First-principles data

| formula | symmetry | functional | remark | result | expt. |
|---|---|---|---|---|---|
| rhombohedral Ac₃ScO₆ | R3, rhombohedral | r2SCAN | - | density 8.07 g/cm³; energy above competing phases 135 meV/atom; cohesive energy 6.74 eV/atom | - |
| tetragonal MgBa₂Si | P4/nmm, tetragonal | isotropic Eliashberg theory in PBEsol | - | superconducting temperature by isotropic Eliashberg theory 0.0 K | - |
| rhombohedral SnS₂ (tin disulfide) | R-3m, rhombohedral | r2SCAN+rVV10 | without LO-TO splitting | highest zone-center phonon frequency 361 cm-1 | SnS2 (P-3m1): highest zone-centre phonon 339 cm⁻¹ (single crystal, room-temperature far-infrared reflectivity) |
| orthorhombic BeP₂O₆ (beryllium metaphosphate) | Aea2, orthorhombic | r2SCAN+rVV10 | - | computed band gap 6.83 eV | - |
| TiMn2B4 | Immm | PBEsol | - | phonon-limited resistivity at 300 K along the best direction 14.73 μΩ cm; mean spin polarisation of a current that phonons alone scatter 25 %; size of the mean spin polarisation of a current that phonons alone scatter 25 %; largest spin polarisation along any direction of a current that phonons alone scatter 40 % | - |
| cubic Mg₂BaF₆ | Fm-3m, cubic | r2SCAN+rVV10 | - | formation energy -3.97 eV/atom | - |
| hexagonal NbCuSe₂ | P6₃mc, hexagonal | r2SCAN | - | computed band gap 0.00 eV | - |
| trigonal Zr(HPO₃)₂ (zirconium phosphite) | P-3m1, trigonal | vdW-DF3-opt2 | - | volume 12.6 Å³/atom | volume 12.89 Å³/atom (diffraction) |